Calculated properties

Q: What does LDA give for Hf3Rh6Zn2Ga in Immm (at 15 GPa)?
A: The calculated band gap E_g is 0.0 eV.

Q: What does HSE06 give for MgPtPdAu in Pmmm?
A: The calculated band gap E_g is 0.0 eV.

Q: What does r2SCAN give for ScInW2O8 in #164?
A: The calculated band gap E_g is 3.6 eV.

Task: estimate the LDA+SOC result for SbH in #11 (remark: doubtful: the k-points may have missed a band edge, or a crossing of bands).
Answer: calculated band gap E_g 0.2 eV

Q: What does PBEsol+D3(BJ) give for LiZnInSe3 in #1?
A: The calculated band gap E_g is 1.2 eV.

Q: What does r2SCAN give for CaMn2As2 in #164 ((0001) in-plane biaxial strain of +3%) (remark: not the ground state)?
A: The calculated band gap E_g is 0.0 eV.

Q: What does MS2 give for Nb2B3 in #44?
A: The calculated band gap E_g is 0.0 eV.

Task: estimate the WC result for Ga2S3 in #148.
Answer: calculated band gap E_g 0.3 eV
In the lab, Ga2S3 (Cc) shows a band gap of 3.4 eV.

Task: estimate the HSE06 result for Ru5Ge in #10 (under uniaxial strain of +1% in the [010] direction).
Answer: calculated band gap E_g 0.0 eV

Task: estimate the PBEsol result for ordered GaP0.5Sb0.5 in #12.
Answer: calculated band gap E_g 0.0 eV

Q: What does HSE06 give for In3BAsSb3 in #160?
A: The calculated band gap E_g is 0.0 eV.

Task: estimate the TPSS result for W5Ru3 in #6 (lattice parameters set to W5Mo3 values).
Answer: calculated band gap E_g 0.0 eV

Task: estimate the HSE06 result for LaMnSbO6 in #149 (biaxially strained by -3% in the (10-10) plane, cell otherwise fixed).
Answer: calculated band gap E_g 4.3 eV

Task: estimate the TPSSh result for Ge6SSe4Te in #156 (remark: doubtful).
Answer: calculated band gap E_g 0.5 eV

Q: What does HSE06 give for Sc6AlGaSi4 in #12 ((001) in-plane biaxial strain of +1.6%)?
A: The calculated band gap E_g is 0.0 eV.

Task: estimate the PBEsol result for ordered Mg0.6Zn0.4O in #12.
Answer: calculated band gap E_g 2.5 eV

Task: estimate the HSE06 result for Ca2AuP in #160.
Answer: calculated band gap E_g 0.8 eV

Q: What does rVV10 give for Ba2Mg3Ag in #166?
A: The calculated band gap E_g is 0.0 eV.

Q: What does LAK give for Ca2HfZrSb2P2 in P2/m?
A: The calculated band gap E_g is 0.0 eV.

Q: What does B3PW91 give for MgZn3S2Se2 in #42?
A: The calculated band gap E_g is 3.3 eV.

Q: What does PBEsol+DMFT give for Ru2AlP in #123?
A: The calculated band gap E_g is 0.0 eV.

Q: What does GW (G₀W₀@r2SCAN) give for Ga2Se2S in #8?
A: The calculated band gap E_g is 2.0 eV.

Task: estimate the PBEsol result for NbVC in #11.
Answer: calculated band gap E_g 0.0 eV

Q: What does HSE06 give for WC-type MoP (under uniaxial strain of +0.8% in the [1-100] direction)?
A: The calculated band gap E_g is 0.0 eV.
Experiment gives unstrained MoP (P-6m2) a band gap of 0 eV (a metal, no gap).